crystal; symmetry; system; method; remark; result; expt.
Ag₂CuSn; Pmn2₁, orthorhombic; -; GGA-PBE; doubtful: it includes the strain energy of another functional's geometry; ΔE_f 0.1 eV per atom; -
PdSeO3; P21/m; sheet, 2 layers; LAK; doubtful: it includes the strain energy of another functional's geometry; energy of cleavage 0.3 J/m^2; -
potarite (HgPd); -; indium atom occupying a mercury lattice site (In_Hg), substituted fraction x = 1/16; vdW-DF-cx; doubtful: it includes the strain energy of another functional's geometry; energy of substitution -0.2 eV; -
Ge₂NiPd; P2₁/m, monoclinic; -; PW91; -; density of electronic states g(E) within roughly 0.2 eV on either side of the Fermi level 0.348 states/eV per atom; -
GeN₄Si₂; Cc, monoclinic; -; GGA-PBE; doubtful: it includes the strain energy of another functional's geometry; ΔE_f -0.7 eV per atom; -
PtRu; Pmn2₁, orthorhombic; (100) surface plane, 6.8 Å slab; GGA-PBEsol; -; E_surf 2.9 J/m^2; -
Al₃As₂P; P3m1, trigonal; -; HSE06@PBE; -; "calculated largest gap near E_F 1.958 eV; calculated energy gap between occupied and unoccupied states 1.958 eV"; -
β-Zn2V2O7; C2/m; -; r²SCAN; -; "unit-cell parameter a 6.505 Å; unit-cell parameter b 8.493 Å; unit-cell parameter c 4.986 Å; crystal density 4.293 g/cm3; nearest-neighbor distance averaged over all atoms 1.768 Å; β angle of the conventional unit cell 104.6 °"; -
Al₂Ga₂InSb₅; Imm2, orthorhombic; -; GGA-PBE; -; "unit-cell parameter a 4.451 Å; unit-cell parameter b 22.23 Å; unit-cell parameter c 6.290 Å; crystal density 4.894 g/cm3; nearest-neighbor distance averaged over all atoms 2.703 Å; shortest interatomic distance 2.686 Å"; -
YTlGe; Cmcm; (010) surface, 20.7 Å film; GGA-PBE; -; electron work function 3.5 eV; -
CuNi; C2/m, monoclinic; -; MACE-MPA-0 (machine-learned potential); -; ΔE_f 0.0 eV per atom; -
BeBr₂; Ibam, orthorhombic; -; PET-OMAD-S+D3(BJ) (machine-learned potential); -; volume 24 A^3/atom; volume = 26.77 Å³/atom (diffraction)
bcc Fe; Im3̄m, cubic; (111) surface plane, 6.5 Å slab; GGA-PBE; -; "density of electronic states g(E) within roughly 0.2 eV on either side of the Fermi level 1.141 states/eV per atom; spin polarization ratio near the Fermi energy -19.53 %; largest local magnetic moment (spin contribution) 2.849 Bohr magnetons"; -
As₃Sn₄; R3̄m, rhombohedral; (101̄1) surface plane, 10.6 Å slab; GGA-PBE; -; density of electronic states g(E) within roughly 0.2 eV on either side of the Fermi level 0.353 states/eV per atom; -
LiAuSn2; P-3m1; -; PET-OMat-S (machine-learned potential); without LO-TO splitting; highest Γ-point phonon frequency 353 cm-1; -
zinc-blende CdTe; F-43m; (110) surface, 13.8 Å film; GGA-PBEsol; -; E_surf 0.3 J/m^2; -
MgZn3O4; P3m1; (11-20) surface, 8.2 Å film; SevenNet-l3i5 (machine-learned potential); -; E_surf 1.0 J/m^2; -
P₂Ta; I4/mmm, tetragonal; neutral vacant phosphorus site (Va_P), 27 atoms/cell; GGA-PBE; -; density of electronic states g(E) within roughly 0.4 eV on either side of the Fermi level 0.360 states/eV per atom; -
Mo; Im-3m; (111) surface, 12.8 Å film; LDA; doubtful: it includes the strain energy of another functional's geometry; E_surf 3.6 J/m^2; Mo (Im-3m): mean surface energy = 1.96 J/m² (solid-vapor, at the melting point)
Br₃ClMgZn; P1̄, triclinic; -; PBE+D3(BJ); -; energy of mixing ΔE_mix (reference states: MgZnCl₄ and MgZnBr₄, both in space group C2/m) 9.874 meV atom⁻¹; -
O₂Si; -; slab cut parallel to the (0001) plane, ~9 Å thick, outermost O replaced by Se; GGA-PBE; -; "nearest-neighbor distance averaged over all atoms 1.687 Å; height difference Δz between the highest and lowest atoms 10.35 Å; distance from a substituent to the closest unsubstituted atom of the slab 2.081 Å"; -
MoPH; P-6m2; (11-20) surface, 4.5 Å film; GGA-PBE; -; E_surf 1.6 J/m^2; -
IrGa3; P42/mnm; -; MACE-MPA-0 (machine-learned potential); -; ΔE_f -0.4 eV per atom; formation enthalpy = -165 kJ/mol (298 K, direct synthesis calorimetry)
ordered GeS₀.₂Te₀.₈; Cm, monoclinic; (010) surface plane, 6.1 Å slab; GGA-PBEsol; -; ionization energy 4.7 eV; -
MnP-type NiSi; -; (001) surface plane, 8.4 Å slab; GGA-PBEsol; -; electron work function 4.6 eV; NiSi (Pnma): work function = 4.84 eV (approximate value)
C₂Ge₃Si₃Sn₂; P1, triclinic; neutral vacant silicon site (Va_Si) (site 2 of 3), 30 atoms per supercell, pure elements as reference; SevenNet-l3i5 (machine-learned potential); doubtful: it relaxed to a cell whose proportions differ from the given one's by over 8%; formation energy E_f 1.4 eV; -
Al₅As₇Ga₂; P1, triclinic; neutral vacant gallium site (Va_Ga), 28 atoms per supercell, pure elements as reference; PET-MAD-S 1.6 (machine-learned potential); -; formation energy E_f 4.2 eV; -
2H-TaS2; P63/mmc; sheet, 2 layers; rev-vdW-DF2; -; electron work function 6.2 eV; TaS2 (P63/mmc): work function = 5.6 eV
Al₃InP₂Sb₂; Cm, monoclinic; (010) surface plane, 4.2 Å slab; r²SCAN; -; ionization energy 5.6 eV; -
GeMg₂O₆Si; R3, rhombohedral; neutral vacant germanium site (Va_Ge), 40 atoms/cell; r²SCAN; -; "M_tot per cell 4 Bohr magnetons; largest local magnetic moment (spin contribution) 0.519 Bohr magnetons"; -
I₂Zn; P4₂/nmc, tetragonal; 2D slab, 3-layer; HSE06@PBE; -; calculated energy gap 3.5 eV; bulk I2Zn (I41/acd): band gap = 4.75 eV
GaN; -; (101̄0) surface plane, 11.0 Å slab; revPBE+D3(BJ); doubtful: it includes the strain energy of another functional's geometry; E_surf 2.2 J/m^2; -